1. BiSnAg<sub>6</sub> (space group Pmm2): r²SCAN energy of formation 0.1 eV/atom
2. MoVLaSrO<sub>6</sub> (space group P2<sub>1</sub>): r²SCAN volume 12 Å³/atom
3. VPt<sub>2</sub>O<sub>6</sub> (space group C2/m), temperature: 300, grain: 50: Boltzmann equation in PET-OMat, on a structure that the potential relaxed and DFT didn't mean lattice thermal conductivity at 300 K by the Boltzmann equation in a learned potential 16.50 W/(m K), lattice thermal conductivity in its best direction at 300 K by the Boltzmann equation in a learned potential 21.80 W/(m K), lattice thermal conductivity in its worst direction at 300 K by the Boltzmann equation in a learned potential 11.77 W/(m K), ratio of the best direction's lattice thermal conductivity to the worst's at 300 K by the Boltzmann equation in a learned potential 1.85, mean lattice thermal conductivity with one isotope of each element at 300 K by the Boltzmann equation in a learned potential 16.56 W/(m K), mean width of the phonons, as a share of their frequency, at 300 K by the Boltzmann equation in a learned potential 0.71 %
4. Sr<sub>2</sub>Tl<sub>2</sub>O<sub>5</sub> (space group Cmc2<sub>1</sub>): Boltzmann equation in the hybrid HSE06 share of the lattice thermal conductivity that is tunnelling between modes at 300 K by the Boltzmann equation in HSE06 24.22 %, ratio of the lattice thermal conductivity in HSE06 at 300 K in the best direction to that in the worst 1.6, lattice thermal conductivity in HSE06 at 300 K in the worst direction 1.36 W/(m K), mean width of the phonons, as a share of their frequency, in HSE06 at 300 K 6.2 %, mean lattice thermal conductivity at 300 K by the Boltzmann equation in HSE06 1.66 W/(m K)
5. ZnBe2O3 (space group Imm2): DD-RSH-CAM with spin-orbit coupling theoretical excess of the least direct gap over the band gap by DD-RSH-CAM 0.00 eV
6. Y<sub>3</sub>As<sub>2</sub>Se (space group Immm): r²SCAN spin polarisation of the current, negative for the minority spin 0.00 %, lowest plasma frequency of any direction 3.79 eV, highest plasma frequency of any direction 4.41 eV, resistivity times mean free path 23.3 10⁻¹⁶ Ω m², resistivity times mean free path, along the best axis 21.2 10⁻¹⁶ Ω m², resistivity times mean free path, along the worst axis 27.0 10⁻¹⁶ Ω m²
7. PbNb<sub>6</sub>Si (space group F4<sub>1</sub>32): r²SCAN shear modulus 59 GPa, Young's modulus 157 GPa
8. (010)-oriented Cu₂CdTiSe₄ surface (space group Pmn2₁): r²SCAN ionization energy 5.4 eV
9. CoSb3 (space group Im-3), (310) surface, no spin: r²SCAN (remark: may be polar) surface energy 1.0 J/m2
10. VTaCu<sub>2</sub>Ag<sub>2</sub>Cs<sub>2</sub>Te<sub>8</sub> (space group P2<sub>1</sub>): r2SCAN+rVV10 energy of formation -0.5 eV/atom
11. Cr<sub>2</sub>ScNdB<sub>8</sub> (space group Amm2): r²SCAN (remark: 4f moments left out) net moment 0.0 μB/atom
12. NO<sub>3</sub>Br (space group P2<sub>1</sub>/m): rev-vdW-DF2 net moment 0.0 μB/atom
13. SbNOF₆ (space group I2₁3): r2SCAN+rVV10 energy of formation -1.9 eV/atom
14. ThLi<sub>4</sub>Te<sub>4</sub> (space group P-3m1): Meep, on r2SCAN+D4 with the gap of HSE06 wire-grid extinction ratio at 248 nm 24.2 dB, wire-grid transmittance at 248 nm 45 %
15. Pb<sub>2</sub>Sr (space group Pnma): r2SCAN with spin-orbit coupling inversion energy by r2SCAN (negative if inverted) 0.50 eV
16. chalcopyrite InAgTe<sub>2</sub>: r²SCAN energy of formation -0.4 eV/atom; vs experimental value: formation enthalpy -115 kJ/mol (at 298 K, by electromotive force measurements)